First-principles data

HfNbRu2O8 (C2/m)
functional: PBE
net moment: 0.2 μB per atom

rutile O2Sn (P4_2/mnm), under biaxial strain of +2% in the (001) plane, other dimensions fixed
functional: GW (G₀W₀@PBE)
computed smallest direct gap: 1.279 eV
measured: unstrained O2Sn (rutile, P42/mnm): band gap = 3.8 eV (powder, UV-vis-NIR diffuse reflectance)

N2SnV (R-3m)
functional: PET-OMat-S (machine-learned potential)
lowest optical phonon at the zone centre (negative if imaginary): -313.0 cm⁻¹

AlBP2 (R3m)
functional: PBEsol
volume: 16 Å³ per atom

GeHf4Si3 (P2/m)
functional: PBE
density: 10.02 g/cm³
mean distance to the nearest neighbour: 2.714 Å
lattice constant a: 4.875 Å
lattice constant b: 3.912 Å
lattice constant c: 7.566 Å
β of the conventional cell: 90.27 °

Hg2SSe (P-4m2)
functional: AM05
shear modulus (Hill average): 15.90 GPa
Young's modulus (Hill average): 43.29 GPa
elastic constant C11: 80.00 GPa
elastic constant C12: 30.03 GPa
elastic constant C13: 46.19 GPa
elastic constant C33: 63.67 GPa

As2OSi2 (Cmc2_1), biaxially strained by -0.75% in the (100) plane
functional: PET-OMat-S (machine-learned potential)
volume: 21 Å³ per atom

MnSe (R-3m), biaxially strained by +2% in the (11-20) plane
functional: r2SCAN
net moment: 0.0 μB per atom

Au2GeLa2Sn (P3m1)
functional: rSCAN
remark: doubtful
density of states within about 0.2 eV of the Fermi level: 0.160 states/eV per atom

Fe3NV (P4/mmm), biaxially strained by -1% in the (110) plane
functional: PBEsol
remark: doubtful
volume: 10 Å³ per atom

Bi2Sc4SeTe8 (Cm)
functional: PBE+D3(BJ)
computed band gap: 0.5 eV

HfNZr (Pm), biaxially strained by +1.5% in the (001) plane
functional: PET-OMat-S (machine-learned potential)
volume: 16 Å³ per atom

N4NbTa2Ti (R3m), at 4 GPa
functional: r2SCAN
change in volume: -1.180 %

CuPt-ordered AsIn2P (R3m)
functional: r2SCAN
computed smallest direct gap: 0.475 eV

Ga3AlP3Sb (P3m1), on the lattice of Ga3AlAs3Sb
functional: MACE-MPA-0 (machine-learned potential)
elastic constant C44: 30.95 GPa
Poisson's ratio (Hill average): 0.210
longitudinal speed of sound in a polycrystal: 4.807 km/s
transverse speed of sound in a polycrystal: 2.911 km/s
elastic Debye temperature: 326.4 K

PRb6SbTe8 (Amm2)
functional: r2SCAN
volume: 43 Å³ per atom

GeO4Si (P6_3)
functional: HSE06
computed smallest direct gap: 6.377 eV

Ti2PtNiSi4 (Pm)
functional: LDA
lattice constant a: 5.303 Å
lattice constant b: 3.620 Å
lattice constant c: 5.904 Å
density: 6.767 g/cm³
mean distance to the nearest neighbour: 2.376 Å
β of the conventional cell: 90.64 °

BN2Na3 (P2_1/c)
functional: PBEsol
mean electron mass: 0.45 electron masses

L12 MnNi3
functional: PBE
elastic constant C44: 130.7 GPa
largest spin moment on one atom: 3.241 μB
measured: ordered moment = 3.2 μB (for Mn, ordered alloy)

C2CoLu2Rh (Pmmm)
functional: MACE-MPA-0 (machine-learned potential)
remark: without LO-TO splitting
top optical phonon: 833 cm⁻¹

AlSb, under uniaxial strain of +3% in the [001] direction
functional: SevenNet-0 (machine-learned potential)
energy relative to the unstrained cell: 3.387 meV/atom
uniaxial stress, positive in tension: 1.230 GPa

In2PSb (P3m1)
functional: PBEsol
lattice constant a: 4.368 Å
lattice constant c: 7.220 Å
density: 5.322 g/cm³
mean distance to the nearest neighbour: 2.622 Å

Ti2ZrMoSi4 (C2/m)
functional: LDA (VWN)
computed band gap: 0.0 eV